First-principles data

With QSGW, we obtain for ordered Sc0.75Al0.25N (No. 221) a computed smallest direct gap of 1.537 eV.
With AK13, we obtain for B2PSb (R3m) (+3% biaxial strain in the (0001) plane) a computed smallest direct gap of 1.202 eV.
With DFT (LDA), we obtain for ZrAs2O6F2 (No. 164) (at 8 GPa) a computed smallest direct gap of 3.644 eV.
With DFT-HSE06, we obtain for BaZnO2 (No. 63) (-1.5% biaxial strain in the (001) plane, other dimensions held) a computed smallest direct gap of 4.065 eV, an energy relative to the unstrained cell of 6.012 meV/atom and a mean in-plane stress, positive in tension of -4.290 GPa.
Calculations on LuAlTa2O8 (Cmmm) (on the lattice of ScAlTa2O8) with DFT-HSE06 yield a computed smallest direct gap of 4.047 eV.
Calculations on ordered ZnS0.25Se0.25Te0.5 (No. 156) with DFT-PBEsol yield a computed smallest direct gap of 0.444 eV.
With AM05+U, we obtain for Mg3Zn2S3Se2 (R3m) a computed smallest direct gap of 2.262 eV.
With B1WC, we obtain for Ga2O3 (No. 160) (-0.5% biaxial strain in the (0001) plane) a computed smallest direct gap of 3.507 eV. Experimentally, unstrained Ga2O3 (β, C2/m) has a smallest direct gap of 4.9 eV (ARPES).
With DFT-PBEsol, we obtain for zircon-type ScVO4 a computed smallest direct gap of 2.579 eV. Measurements on it find an optical gap of 3.49 eV (77 K, lowest band of the luminescence excitation spectrum).
Calculations on SnB2TiO6 (No. 148) (+1.6% biaxial strain in the (11-20) plane, other dimensions held) with DFT-HSE06 yield a computed smallest direct gap of 3.453 eV.
With DFT (LDA), we obtain for GeSc4STe6 (No. 164) a computed smallest direct gap of 0.711 eV.
Calculations on BiTaO4 (I41/a) with DD-r²SCANH yield a computed smallest direct gap of 5.372 eV. Measurements on BiTaO4 (P-1) find a band gap of 3.06 eV (powder, UV-vis diffuse reflectance).
Calculations on MgPbSe2 (No. 31) with DFT-HSE06 yield a computed smallest direct gap of 1.951 eV.
Calculations on Rb2Li2ThO4 (No. 12) (+1.5% biaxial strain in the (010) plane) with DFT-HSE06 yield a computed smallest direct gap of 4.991 eV.
Calculations on HgGaCl (No. 156) with LDA (VWN) yield a computed smallest direct gap of 1.664 eV.
With DFT-HSE06, we obtain for RbYS2 (P63/mmc) a computed smallest direct gap of 4.053 eV.
Calculations on Cu2POF5 (No. 44) with DFT-PBEsol yield a computed smallest direct gap of 1.078 eV.
Calculations on RbYLuF7 (Amm2) (on the lattice of CsYLuF7) with HSE12 yield a computed smallest direct gap of 9.258 eV.
Calculations on IrSnTe (No. 14) (-4.5% biaxial strain in the (001) plane) with DFT-HSE06 yield a computed smallest direct gap of 1.007 eV.
With B3PW91, we obtain for MgAg2SnS4 (No. 121) a computed smallest direct gap of 1.956 eV.
Calculations on GaAlBAs3 (No. 156) (-3% biaxial strain in the (0001) plane) with LC-ωPBE yield a computed smallest direct gap of 6.226 eV.
With DFT-HSE06, we obtain for ScAuS2 (No. 166) a computed smallest direct gap of 3.127 eV.
Calculations on YMoN3 (No. 40) with rev-vdW-DF2 yield a computed smallest direct gap of 1.312 eV.
Calculations on ordered Ag2AuTa0.5Nb0.5S4 (No. 115) (-2% biaxial strain in the (001) plane) with RS-DDH yield a computed smallest direct gap of 2.938 eV.
Calculations on CdIn2GeAs4 (No. 121) with rSCAN (remark: doubtful: the gap is so narrow that the bands may be crossed or inverted) yield a computed smallest direct gap of 0.049 eV.
With HSE12, we obtain for In3GaS3Se3 (R3) a computed smallest direct gap of 0.749 eV.
Calculations on RbSnAs (No. 156) with LC-ωPBE yield a computed smallest direct gap of 4.650 eV.
With DFT (LDA), we obtain for AgMn2InTe4 (I-42m) (-1.5% biaxial strain in the (001) plane) a computed smallest direct gap of 1.105 eV.
With r²SCAN+D3(BJ), we obtain for ZrMo2O8 (No. 164) a computed smallest direct gap of 3.701 eV.
With HISS, we obtain for KLi2F3 (No. 71) (-0.8% biaxial strain in the (010) plane) a computed smallest direct gap of 10.74 eV, an energy relative to the unstrained cell of 0.396 meV/atom and a mean in-plane stress, positive in tension of -0.716 GPa.
Calculations on In3AlP2As2 (Amm2) with DFT-HSE06 yield a computed smallest direct gap of 1.288 eV.
With DFT-HSE06, we obtain for Zn2SiO4 (No. 121) (at 12 GPa) a computed smallest direct gap of 5.534 eV. Measurements on Zn2SiO4 (willemite, R-3) at ambient pressure find a band gap of 5.4 eV.